Q: What does PBE give for CdCuO2 (R3m) (-0.5% uniaxial strain along [0001])?
A: The V/N is 14.2 Å³/atom.

Q: What does r2SCAN give for LiFePO$_{4}$ (I$\bar{4}$, no. 82) (ferromagnetic order)?
A: The V/N is 11.9 Å³/atom.
Experiment gives LiFePO4 (Pnma) a volume of 10.41 Å³/atom (diffraction).

Task: estimate the MACE-MPA-0 (machine-learned potential) result for ordered Ge$_{1.5}$Si$_{1.5}$N$_{4}$ (Cc, no. 9) (+1.5% equibiaxial strain in (001)).
Answer: V/N 11.9 Å³/atom

Task: estimate the PBEsol result for Ge$_{2}$SiN$_{4}$ (Cc, no. 9) (-1% equibiaxial strain in (001)).
Answer: V/N 10.7 Å³/atom